Computed values

compound	space group	system	functional	remark	result	expt.
Al4SeS3	P3m1	neutral S vacancy (site 1 of 3), 32-atom cell	PBE+rVV10L	-	calculated largest energy gap near the Fermi level 0.827 eV; calculated gap between the highest occupied and lowest unoccupied levels 0.827 eV	-
WTeO6	R-3	+1% biaxial strain in the (0001) plane, indexed on the ordered cell	PBE	-	calculated largest energy gap near the Fermi level 1.565 eV; calculated gap between the highest occupied and lowest unoccupied levels 1.565 eV	-
WTa	Cmmm	(100) surface, 11.2 Å thick layer	PBE	doubtful: it includes the strain energy of another functional's geometry	surface energy 3.5 J/m²	-
silica (SiO2)	Pna21	-	HSE03	-	calculated smallest valence-to-conduction band gap at the same k-point 7.150 eV	SiO2 (P42/mnm): optical gap 8.75 eV (single crystal, 290 K, optical absorption threshold)
ordered In0.5Ga0.5P0.5As0.5	I212121	neutral arsenic-site vacancy (VAs), 32-atom cell, μi = μi(pure element)	PBEsol	-	E_f 2.6 eV	-
BiSbTeSe2	-	2D form	revPBE+D3(BJ)	doubtful	E_vac − E_VBM 5.5 eV	-
dinickel germanide (Ni2Ge)	Pnma	(010) surface, 7.6 Å thick layer	PBEsol	-	surface energy 1.8 J/m²	-
ordered In0.25Ga0.75Sb0.75As0.25	Amm2	neutral copper interstitial (Cu_i), 32-atom cell, μi = μi(pure element)	r2SCAN	-	E_f 1.4 eV	-
BiSb7Te12	R3m	sheet, 2 layers	PBE+D3(BJ)	-	mean nearest-neighbour distance 3.017 Å; thickness between the outermost atoms 17.46 Å; average interlayer spacing 10.05 Å	-
wurtzite aluminum nitride	P63mc	carbon substituting for nitrogen (CN), -0.5% equibiaxial strain parallel to (0001), C doping level 25%	vdW-DF-cx	doubtful	total spin moment per cell 0.210 μB; highest spin moment of any atom 0.174 μB	-
α-Ti	P63/mmc	Mo substituting for Ti, 1 in 36	PBE	-	electronic density of states near the Fermi level (within about 0.4 eV) 1.303 states/eV per atom	-
ZrSb	-	(001) thin film, thickness of about 8 Å, with substitution of the outermost Sb by As	PBEsol	-	electronic density of states near the Fermi level (within about 0.2 eV) 0.571 states/eV per atom	-
ordered In0.5Ga0.5ScO3	R3	-	LDA	doubtful: it includes the strain energy of another functional's geometry	E_f -2.9 eV per atom	-
Zn3CdMg2S3Se3	P31m	-	r2SCAN+rVV10	-	average volume per atom 23 Å^3/atom	-
ordered W0.5Mo0.5Si2	P4/mmm	(110) surface, 9.0 Å thick layer	PW91	-	WF 4.3 eV	-
chalcopyrite AgInSe2	I-42d	(110) surface, 8.6 Å film	HSEsol	-	calculated bandgap energy 1.9 eV	bulk AgInSe2 (chalcopyrite, I-42d): band gap 1.2 eV (direct)